Computed values

Q: What does r2SCAN give for Pd2Mo (No. 194)?
A: The shear modulus of elasticity is 39 GPa and the E is 109 GPa.

Q: What does r2SCAN give for a (12-1)-oriented Pt8Pd4NiSc surface (No. 2) (remark: on (12−1), O next to Sc, H to Pt and Sc)?
A: The r²SCAN barrier height ΔE‡ for dissociating adsorbed H2O is 0.35 eV and the TS energy for H2O bond scission calculated with the r2SCAN meta-GGA is -0.69 eV.

Q: What does r2SCAN give for Ag3Si8H8I3 (P321)?
A: The density ρ is 3.02 g cm⁻³ and the cohesive energy Ec is 3.13 eV atom⁻¹.

Q: What does r2SCAN+rVV10 give for Os2ThP2 (No. 129)?
A: The shear modulus of elasticity is 98 GPa and the E is 258 GPa.

Task: estimate the the study of a defect (r2SCAN, against HSE06's band edges) result for hydrogen at an interstitial site in pseudowollastonite-type BaGeO3 (No. 15).
Answer: formation energy of the defect with the Fermi level at mid-gap, under growth conditions that favour it 0.38 eV

Task: estimate the r2SCAN result for LaP5O14 (No. 14).
Answer: density ρ 3.23 g cm⁻³, energy relative to competing phases -30 meV atom⁻¹ and cohesive energy Ec 5.58 eV atom⁻¹

Q: What does r2SCAN+rVV10 give for Rb2BiInS4 (P2/c)?
A: The atomic volume is 26.8 Å³/atom.

Task: estimate the r2SCAN+rVV10 result for the (101) surface of β-MoGe2 (I4/mmm).
Answer: surface formation energy 1.94 J m-2

Task: estimate the r2SCAN+U result for V2AgO6 (No. 60).
Answer: largest local moment 0.43 Bohr magnetons, μ_0M_s 0.00 T and ferromagnetic stabilization energy relative to the lowest competing magnetic order -9 meV per magnetic atom

Task: estimate the r2SCAN+rVV10 result for BaTe (R-3m).
Answer: atomic volume 43.1 Å³/atom
Experimentally, BaTe (Fm-3m) has a volume of 42.62 Å³/atom (diffraction).

Task: estimate the r2SCAN result for ReMo2Ca2RbO12 (No. 15).
Answer: calculated E_gap 3.42 eV

Task: estimate the r2SCAN result for a neutral boron vacancy in NdB3C3 (No. 223) (remark: 4f moments left out).
Answer: vacancy-induced change in total magnetic moment 0.00 Bohr magnetons

Q: What does r2SCAN+rVV10 give for GdBi17Sb6TeSe35 (Pm) (remark: the magnetic order is undecided)?
A: The largest local moment is 6.99 Bohr magnetons, the μ_0M_s is 0.05 T and the ferromagnetic stabilization energy relative to the lowest competing magnetic order is 0.0 meV per magnetic atom.

Q: What does r2SCAN+rVV10 give for TcTiZr3HfSe12 (No. 1)?
A: The E_form is -1.30 eV atom⁻¹.

Task: estimate the r2SCAN result for Ti3GaTl9O12 (No. 6).
Answer: density ρ 7.71 g cm⁻³ and energy relative to competing phases 23 meV atom⁻¹

Q: What does r2SCAN give for Al8CuY23O48 (No. 1)?
A: The E_form is -3.63 eV atom⁻¹.